DFT results

Crystal & Symmetry & experimental value & Method & Result \\
\hline
KSi2P3 & #15 & - & revPBE & lattice constant a 10.289 Å; cell parameter along the b axis 10.288 Å; c-axis length 21.703 Å; β angle 96.80 deg \\
calcium diiodide & #164 & a = 4.489, c = 6.974 Å & vdW-DF3-opt2 & lattice constant a 4.438 Å; c-axis length 6.906 Å \\
FeB-type lanthanum monosilicide & - & a = 8.38, b = 3.99, c = 6.02 Å (diffraction, on the paper's own axes) & HSEsol & lattice constant a 8.394 Å; cell parameter along the b axis 3.971 Å; c-axis length 6.012 Å \\
Zr3Al & Pm-3m & a = 4.372 Å (Cu3Au type) & r2SCAN+D3 & lattice constant a 4.351 Å \\
antigorite (Mg48Si34O85(OH)62) & - & - & revPBE & lattice constant a 7.620 Å; cell parameter along the b axis 9.410 Å; c-axis length 44.265 Å; β angle 91.51 deg \\
zero-dimensional perovskite Cs4PbBr6 & R-3c & a = 13.722, c = 17.299 Å (293 K, diffraction) & r²SCAN & lattice constant a 13.834 Å; c-axis length 17.432 Å \\
AlB2-type manganese diboride & - & a = 3.008 Å (C32) & r²SCAN & lattice constant a 3.006 Å; c-axis length 3.025 Å \\
B1 hafnium(III) nitride & - & a = 4.52 Å (experimental value quoted from Structure Reports) & LDA & lattice constant a 4.468 Å \\
chalcopyrite manganese germanium diarsenide & - & - & rVV10 & lattice constant a 5.842 Å; c-axis length 11.237 Å \\
ferroelectric strontium bismuth niobium oxide & - & a = 25, b = 5.506, c = 5.506 Å (diffraction, on the paper's own axes) & revTPSS & lattice constant a 24.857 Å; cell parameter along the b axis 5.579 Å; c-axis length 5.578 Å \\
monticellite (calcium magnesium orthosilicate) & #62 & a = 11.11, b = 6.389, c = 4.828 Å (diffraction, on the paper's own axes) & vdW-DF3-opt2 & lattice constant a 11.077 Å; cell parameter along the b axis 6.368 Å; c-axis length 4.836 Å \\
MoSi2-type OsAl2 & - & a = 3.162, c = 8.302 Å (MoSi2 type) & rVV10 & lattice constant a 3.199 Å; c-axis length 8.367 Å \\
enargite-type copper(I) tetrathiophosphate & - & a = 7.289, b = 6.334, c = 6.083 Å (single crystal, 296 K, single-crystal XRD, on the paper's own axes) & OFR2 & lattice constant a 7.195 Å; cell parameter along the b axis 6.266 Å; c-axis length 6.017 Å \\
hexagonal trisodium antimonide & #194 & a = 5.36, c = 9.5 Å (α, hexagonal) & LDA & lattice constant a 5.213 Å; c-axis length 9.261 Å \\
B20 RuGe & P213 & a = 4.846 Å (FeSi type, x-ray diffraction) & r2SCAN+rVV10 & lattice constant a 4.838 Å \\
Cs2AgSbCl6 double perovskite & Fm-3m & a = 10.713 Å (powder X-ray diffraction) & LDA & lattice constant a 10.383 Å \\
NaBaP3O9 & #19 & a = 5.785, b = 11.055, c = 12.278 Å (diffraction, on the paper's own axes) & revPBE+D3 & lattice constant a 5.801 Å; cell parameter along the b axis 11.062 Å; c-axis length 12.344 Å \\
Pb2NbO2(SeO3)2Cl & #4 & - & vdW-DF-cx & lattice constant a 8.454 Å; cell parameter along the b axis 5.419 Å; c-axis length 10.700 Å; β angle 111.33 deg \\
KAg2SbS4 & #121 & a = 6.886, c = 8.438 Å (crystal structure determination) & BEEF-vdW & lattice constant a 6.981 Å; c-axis length 8.869 Å \\
Gd(NO3)(OH)2 & #4 & - & HSE06 & lattice constant a 6.411 Å; cell parameter along the b axis 3.737 Å; c-axis length 7.817 Å; β angle 95.95 deg \\
β-trigermanium tetranitride & #176 & a = 8.038, c = 3.074 Å (β) & B3LYP & lattice constant a 8.097 Å; c-axis length 3.104 Å \\
Li2In2GeSe6 & #9 & a = 12.723, b = 7.453, c = 12.67 Å (single crystal, 296 K, single-crystal diffraction, on the paper's own axes) & r²SCAN & lattice constant a 12.868 Å; cell parameter along the b axis 7.540 Å; c-axis length 12.783 Å; β angle 109.79 deg \\
Ca2InNbO6 & P21/c & - & RPBE & lattice constant a 5.615 Å; cell parameter along the b axis 5.816 Å; c-axis length 9.842 Å; β angle 124.86 deg \\
GdMnO3 & Pnma & a = 5.318, b = 5.866, c = 7.431 Å (orthorhombic distorted perovskite (Pbnm), single crystal, Pbnm setting, on the paper's own axes) & r²SCAN & lattice constant a 5.836 Å; cell parameter along the b axis 7.450 Å; c-axis length 5.329 Å \\